Simulation summary

hexagonal close-packed Zr (at 1.5 GPa) was studied in PET-OMAD-S (machine-learned potential), where its G_VRH equals 28.44 GPa, its E_VRH equals 77.36 GPa, its C11 equals 125.5 GPa, its C12 equals 71.48 GPa, its C13 equals 69.89 GPa and its C33 equals 162.4 GPa. Measurements on Zr (P63/mmc) at ambient pressure find a shear modulus of 34.1 GPa (298 K), a Young's modulus of 90 GPa, a C12 of 72.5 GPa (single crystal, 300 K) and a C13 of 65.3 GPa (single crystal, 298 K). Measurements on Zr (hcp, P63/mmc) at ambient pressure find a C11 of 143.4 GPa (single crystal, 298 K). Measurements on Zr (hexagonal, P63/mmc) at ambient pressure find a C33 of 165 GPa (single crystal, 298 K).
Within GGA-PBEsol, perovskite ZnKF3 (Pm-3m, #221) (at 3 GPa) is found to have a G_VRH of 40.16 GPa, an E_VRH of 105.5 GPa, a C11 of 162.7 GPa, a C12 of 60.38 GPa and a C44 of 34.14 GPa. When ZnKF3 (Pm-3m) at ambient pressure is measured, the C11 is 134.5 GPa, the C12 is 52.7 GPa and the C44 is 38.1 GPa. When ZnKF3 (perovskite, Pm-3m) at ambient pressure is measured, the shear modulus is 39.2 GPa (295 K, Hill average of measured single-crystal constants, ultrasonic pulse).
Within PET-OMAD-S (machine-learned potential), BaHgO2 (R-3m) is found to have a G_VRH of 12.93 GPa, an E_VRH of 35.71 GPa, a C11 of 60.96 GPa, a C12 of 30.01 GPa, a C13 of 42.17 GPa and a C33 of 136.2 GPa.
Within PET-OMAD-S (machine-learned potential), B1 NaF is found to have a G_VRH of 31.29 GPa, an E_VRH of 76.53 GPa, a C11 of 97.92 GPa, a C12 of 20.11 GPa, a C44 of 27.04 GPa and a maximum zone-centre vibrational frequency of the computational cell of 275.3 cm^-1. In the lab, it shows a shear modulus of 30.7 GPa, a Young's modulus of 76 GPa, a C11 of 97.1 GPa (villiaumite, single crystal, 298 K), a C12 of 24.59 GPa (300 K) and a C44 of 28 GPa (single crystal, 298 K, adiabatic).